Cu2IrSc4Zn (space group #166), neutral Vac_Sc defect (8-fold site), 32-atom cell, from the pure elements by DFT-r2SCAN → energy of formation 2.8 eV
Fe3Ga2 (space group #166), Hg_Ga defect, 1 in 14 by DFT-r2SCAN → density of states within about 0.4 eV of the Fermi energy 0.497 states/eV per atom, spin polarisation in the vicinity of the Fermi level -41.42 %, net spin magnetisation per cell 52.86 Bohr magnetons, largest local spin magnetic moment μ_spin 2.765 Bohr magnetons
GeNi6Zn2, (10-10) film, about 12 Å thick (on the ordered crystal's own axes), with Au for the outermost Ni by vdW-DF3-opt1 → density of states within about 0.2 eV of the Fermi energy 0.660 states/eV per atom
LuSn2Zn, (100) film, about 8 Å thick by DFT (LDA) → calculated band gap 0.0 eV
Al3As2B2P3 (space group #160), neutral Vac_Al defect (next to 4 P), 70-atom cell by HSE12s (remark: doubtful) → calculated widest band gap in the vicinity of the Fermi level 0.904 eV, net spin magnetisation per cell 1 Bohr magnetons, largest local spin magnetic moment μ_spin 0.221 Bohr magnetons
VRh3 (space group Pm-3m), (111) surface, 4.3 Å film by DFT-HSE06 → work function φ 4.9 eV
Cd2Gd(11-20) (space group #191), 7.4 Å film by DFT-PBEsol → density of states within about 0.2 eV of the Fermi energy 1.353 states/eV per atom, spin polarisation in the vicinity of the Fermi level -21.18 %, largest local spin magnetic moment μ_spin 7.201 Bohr magnetons
CuS2Se3Y6 (space group #12) by PET-OMat-S (machine-learned potential) → lowest q = 0 optical phonon frequency ν_opt (minus sign if imaginary) 90.29 cm-1
CrCu2S4, neutral Vac_Cr defect in a sheet, 28-atom cell by DFT-HSE06 (remark: doubtful) → electron affinity 5.3 eV
Mo7Nb (space group #166) by HISS → density of states within about 0.4 eV of the Fermi energy 0.374 states/eV per atom
nickel carbide (space group #182), neutral C_i defect, 24-atom cell by PBEsol+DMFT → largest persistent d-electron local moment in the paramagnet 0.062 Bohr magnetons, highest instantaneous on-site magnetic moment of the d electrons 1.070 Bohr magnetons
Ba5V5O14 (space group P-3m1), Bi substituting for V (site 2 of 3), 1 in 5 by PBEsol+U → density of states within about 0.4 eV of the Fermi energy 0.201 states/eV per atom, spin polarisation in the vicinity of the Fermi level 3.63 %, net spin magnetisation per cell 2.813 Bohr magnetons, largest local spin magnetic moment μ_spin 1.625 Bohr magnetons
Pt3SSe9Sn2 (space group #156), neutral Se_Pt defect (site 1 of 3), 45-atom cell by HISS → calculated widest band gap in the vicinity of the Fermi level 0.287 eV, calculated energy separation between the highest filled and lowest empty states 0.287 eV
Ca4In3Mg (space group #166) by DFT-PBEsol → density of states within about 0.4 eV of the Fermi energy 0.509 states/eV per atom
AuPd2Pt(11-20) (space group #166), 11.1 Å film by DFT-PBEsol → work function φ 5.1 eV
As2K2Si (space group #72), Al_Si defect, 1 in 10 by DFT (LDA) → energy of substitution -0.2 eV
Co2GeZn(1 1 0) (space group #123), 10.0 Å film by DFT-PBEsol → E_surf 1.5 J m⁻²
Se2TaTe2W (space group #156), neutral Vac_Ta defect (next to 3 Se and 3 Te), 36-atom cell, from the pure elements by DFT-r2SCAN (remark: doubtful: it includes the strain energy of another functional's geometry) → energy of formation 2.9 eV
Cs2BiF6 (space group Fm-3m) by mBEEF (remark: doubtful: it includes the strain energy of another functional's geometry) → formation energy from the elements -2.6 eV per atom
Cu2P8SiSn3Zn2 (space group #5) by DFT-HSE06 (remark: doubtful: it includes the strain energy of another functional's geometry) → formation energy from the elements -0.1 eV per atom
B2Nb3 (space group #127), Al_Nb defect (6-fold site), 1 in 18 by DFT-PBEsol → energy of substitution 2.4 eV
Co2Cu5(1 1 0) (space group #139), 8.8 Å film by r²SCAN+rVV10 → net spin moment 0.5 Bohr magnetons per atom
SrRh6SiAs3 (space group P-6m2), neutral As vacancy, 33-atom cell by OFR2 → density of states within about 0.4 eV of the Fermi energy 0.475 states/eV per atom
zinc(II) oxide (space group #156), neutral Vac_O defect (site 2 of 5), 30-atom cell, O-rich by MACE-MPA-0 (machine-learned potential) → energy of formation 4.3 eV
MgCuSnS4 (space group Imma), Sb substituting for Mg, 1 in 4 by DFT-HSE06 (remark: doubtful: it includes the strain energy of another functional's geometry) → energy of substitution -0.3 eV
MgO3Zn2(11-20) (space group #164), 4.5 Å film by DFT-HSE06 → calculated minimum direct band gap 1.311 eV [measured: MgO3Zn2 (alloy, P63mc): band gap = 3.99 eV (film, optical transmission)]
Co3FeSi4Y2 (space group #115), Rh_Co defect (site 2 of 3), 1 in 12 by DFT-r2SCAN → cell length a 3.893 Å, cell parameter along the c axis 9.650 Å, ⟨d⟩ from the doped site to its 4 NNs 2.334 Å, per-atom volume change ΔV/V_0 0.835 %
pyrite-type CdSe2 (space group #205) by DFT-PBEsol → extraordinary minus ordinary refractive index 0.000
Mg5Zn3 (space group P63/mcm), Sn substituting for Zn, 1 in 12 by TM (remark: doubtful: it includes the strain energy of another functional's geometry) → energy of substitution -0.2 eV
CGe2Si3 (space group #20), neutral Vac_Ge defect (site 2 of 2), 24-atom cell, from the pure elements by vdW-DF3-opt2 (remark: doubtful: it includes the strain energy of another functional's geometry) → energy of formation 2.0 eV
BaClHO (space group #62), neutral H_i defect, 32-atom cell by AM05 → net spin magnetisation per cell 1 Bohr magnetons, largest local spin magnetic moment μ_spin 0.296 Bohr magnetons
Fr3IrF6 (space group Fm-3m), neutral O interstitial, 30-atom cell by DFT-PBEsol (remark: doubtful: differences from other cells or methods may come from unequal k-meshes, smearings or other settings) → largest local spin magnetic moment μ_spin 0.942 Bohr magnetons